- LaNdAl2O6 (P4/nbm): r²SCAN density 6.69 g/cm³, energy above competing phases 4 meV/atom
- iron sesquioxide (Fe$_{2}$O$_{3}$) (Pmma, No. 51), couplings: orders-hse06, transition: Néel, kelvin: 300: UppASD on a fit to orders in HSE06 frequency of the highest magnons at 300 K 36.1 THz, width of the highest magnons' line at 300 K 2.1 THz, Néel temperature that the spin dynamics takes 1113 K
- Sr2MgP2 (Cmc21): r2SCAN+rVV10 energy of formation -1.2 eV/atom
- La$_{2}$Ni$_{2}$Se$_{5}$ (P4/mmm, No. 123): r2SCAN+rVV10 net moment 0.0 μB/atom
- Sr$_{2}$CoSe$_{4}$ (P2$_{1}$/c, No. 14): r²SCAN volume 25 Å³/atom
- Rb$_{7}$Li$_{5}$Cd$_{3}$Mn$_{2}$Fe$_{2}$S$_{14}$ (Cm, No. 8): r2SCAN+rVV10 largest atomic moment 3.98 μB, magnetisation 0.00 T, lead of parallel spins over the best other order -268 meV per magnetic atom
- TaSbAs (C2/m): r²SCAN density 10.12 g/cm³, energy above competing phases 138 meV/atom, cohesive energy 4.74 eV/atom, states at Fermi level 0.05 per eV per atom
- MnMoN (Pmn2$_{1}$, No. 31): PBEsol density 8.45 g/cm³, energy above competing phases 97 meV/atom, states at Fermi level 0.46 per eV per atom
- LiFe$_{6}$P$_{4}$ (P-6m2, No. 187): r²SCAN density 5.96 g/cm³, energy above competing phases 33 meV/atom, cohesive energy 4.31 eV/atom, states at Fermi level 0.49 per eV per atom
- GaAlO2H2F4 (Imma): HSE06 net moment 0.0 μB/atom
- SrLa$_{2}$ZnO$_{5}$ (P42$_{1}$2, No. 90): r²SCAN energy of formation -3.0 eV/atom
- ScNbO$_{3}$ (P-1, No. 2): r²SCAN net moment 0.0 μB/atom
- α-quartz germanium oxide: r²SCAN volume 14 Å³/atom; vs observed: volume = 13.54 Å³/atom (298 K, diffraction)
- Ti4CoNi (F-43m): r²SCAN density 5.83 g/cm³, energy above competing phases 21 meV/atom, cohesive energy 4.94 eV/atom, states at Fermi level 0.86 per eV per atom
- MgBeSi$_{2}$N$_{4}$ (I-4, No. 82): r2SCAN+rVV10 energy of formation -1.3 eV/atom
- CuFe(CO3)2 (P-1): r2SCAN+U+rVV10 largest atomic moment 3.45 μB, magnetisation 0.00 T, lead of parallel spins over the best other order -5 meV per magnetic atom